DFT results

With PBE, we obtain for a freestanding sheet of Ta3SnSe8 (lattice fixed to that of Ti3SnSe8) a density of states within about 0.2 eV of the Fermi level of 0.498 states/eV per atom.

With LDA, we obtain for tetragonal BaMnSb2 [I4/mmm, No. 139] (remark: not the ground state) a density of states within about 0.2 eV of the Fermi level of 0.934 states/eV per atom, a spin polarisation near the Fermi level of -15.76 % and a largest spin moment on one atom of 3.632 μB. Measurements on it find an ordered moment of 3.95 μB (for Mn, at 4 K, by neutron diffraction, on a single crystal).

With r2SCAN, we obtain for IrNi3GeSi3 [Pm] a density of states within about 0.2 eV of the Fermi level of 0.258 states/eV per atom.

Calculations on monoclinic ordered Si0.5Ge0.5 [P21/m, No. 11] (+2% (001) biaxial strain, out-of-plane dimension fixed) with PBE yield a calculated band gap of 0.33 eV. Experiment gives Si0.5Ge0.5 (alloy, amorphous) an optical gap of 1.43 eV (film, hydrogenated a-Si,Ge:H, about 50 at.% Ge, magnetron sputtered, Tauc plot).

Calculations on Ba2LaRuO6 [P-1] (+1% uniaxial strain along [100]) with WC yield a net moment of 0.30 μB/atom.

Calculations on L12 Cu3Ag [Pm-3m] (+2% biaxial strain in the (001) plane, other dimensions held) with AM05 yield a density of states within about 0.2 eV of the Fermi level of 0.282 states/eV per atom, an energy relative to the unstrained cell of 11.64 meV/atom and a mean in-plane stress, positive in tension of 6.337 GPa.

With PBE, we obtain for rhombohedral ordered LiTa0.5Nb0.5O3 [R3, No. 146] ((0001)-plane biaxial strain: +3%) an energy relative to the unstrained cell of 18.22 meV/atom and a mean in-plane stress, positive in tension of 8.443 GPa.

Calculations on hexagonal KI [P63/mmc, No. 194] with PBE+D3(BJ) yield a volume of 43.0 Å³/atom. Experiment gives KI (Fm-3m) a volume of 44.09 Å³/atom (diffraction).

Calculations on CsCuH2O2 [C2] with PBE+U+D3(BJ) yield a mean electron mass of 0.63 m_e.

Calculations on monoclinic CuGa2Al3O8 [Cm, No. 8] (applied [001]–[010] shear of +1.12%) with SevenNet-l3i5 (machine-learned potential) yield an energy relative to the unstrained cell of -0.112 meV/atom and a shear stress of 0.596 GPa.

With LDA, we obtain for monoclinic ordered Sn0.3Ge0.4Si0.3 [Cm, No. 8] (-3% (001) biaxial strain, out-of-plane dimension fixed) a density of states within about 0.2 eV of the Fermi level of 0.088 states/eV per atom, an energy relative to the unstrained cell of 23.47 meV/atom and a mean in-plane stress, positive in tension of -5.446 GPa.

With PBE, we obtain for tetragonal ZrTa2 [I4/mmm, No. 139] (under uniaxial strain of +1.5% in the [001] direction) a density of states within about 0.2 eV of the Fermi level of 1.275 states/eV per atom, an energy relative to the unstrained cell of 1.851 meV/atom and a uniaxial stress, positive in tension of 1.807 GPa.

With r2SCAN, we obtain for rhombohedral Li2GeMoS6 [R-3, No. 148] a density of states within about 0.2 eV of the Fermi level of 0.156 states/eV per atom.

With HSE06@PBE, we obtain for orthorhombic ordered Mg0.25Zn0.75S [Pmm2, No. 25] ((001)-plane biaxial strain: +2%) a calculated smallest direct gap of 3.211 eV. In the lab, Mg0.25Zn0.75S (alloy, P63mc) shows a band gap of 3.95 eV (film, 300 K, optical transmission).

With PBEsol, we obtain for rhombohedral PbMgSe2 [R-3m, No. 166] (1 GPa) a volume of 23.9 Å³/atom.

Calculations on monoclinic Co3NiTe4 [P2/m, No. 10] with MACE-MPA-0 (machine-learned potential) yield a volume of 18.0 Å³/atom.

With PET-OMat-S+D3(BJ) (machine-learned potential), we obtain for monoclinic In6S2Se3Te4 [Cm, No. 8] a lowest optical phonon at the zone centre (negative if imaginary) of 26.92 cm⁻¹.

With LDA, we obtain for wurtzite InAs ((11-20)-plane biaxial strain: -1.2%) an energy relative to the unstrained cell of 2.658 meV/atom and a mean in-plane stress, positive in tension of -1.300 GPa.

Calculations on tetragonal TiO2 [P42/nmc, No. 137] with PBE (remark: doubtful) yield a hole mass (harmonic mean over directions) of 1.161 m_e. Experiment gives TiO2 (anatase, I41/amd) a hole mass of 0.8 m_e.

With PBE, we obtain for Mn5S4Se [R3m] a volume of 23.5 Å³/atom.

Calculations on InAlO3 [R32] (R32 order with 88% unlike pairs) with HSEsol yield a calculated band gap of 3.84 eV.

With LDA, we obtain for epsilon-Cu3Sn [Pmmn] (+1.2% biaxial strain in the (001) plane) a density of states within about 0.2 eV of the Fermi level of 0.251 states/eV per atom, an energy relative to the unstrained cell of 1.945 meV/atom and a mean in-plane stress, positive in tension of 2.003 GPa.

With rigid-ion Morse (force field), we obtain for Ba2TiO4 [I4/mmm] an elastic constant C44 of 30.86 GPa.

With PBE+D3(BJ), we obtain for MnZnAsCl [Cm] a lattice constant a of 7.097 Å, a lattice constant b of 4.148 Å, a lattice constant c of 6.350 Å, a density of 4.099 g/cm³, a mean distance to the nearest neighbour of 2.424 Å and a β of the conventional cell of 90.38 °.

Calculations on tetragonal Li2BaTa2O7 [I4/mmm, No. 139] (lattice fixed to that of Li2SrTa2O7) with HSE06@PBE yield a calculated band gap of 4.04 eV.

Calculations on monoclinic Ti3CuAl2 [P2/m, No. 10] ((001)-plane biaxial strain: +2%) with MACE-MPA-0 (machine-learned potential) yield a volume of 16.0 Å³/atom.

Calculations on monoclinic Hg4Cr2As3I3 [Pm, No. 6] with LDA yield a calculated band gap of 0.00 eV.

With PBE, we obtain for SnZn4S5 [R3m] a mean electron mass of 0.19 m_e.

Calculations on rhombohedral Cs2NaCr3F12 [R-3m, No. 166] with PBE+U yield a net moment of 0.50 μB/atom.

With PBEsol, we obtain for a sheet of ZrSnSe4 a work function of 5.84 eV.

Calculations on rhombohedral NaCrSe2 [R-3m, No. 166] ((0001)-plane biaxial strain: +3%) with r2SCAN yield a net moment of 0.75 μB/atom. Experimentally, unstrained NaCrSe2 (R-3m) has a saturation moment per atom of 0.75 μB (single crystal, in a saturating field, 2 K, SQUID magnetometry).

With PBEsol, we obtain for Ag2BaMgP2O8 [P-3m1] (remark: without LO-TO splitting) a top optical phonon of 1062 cm-1.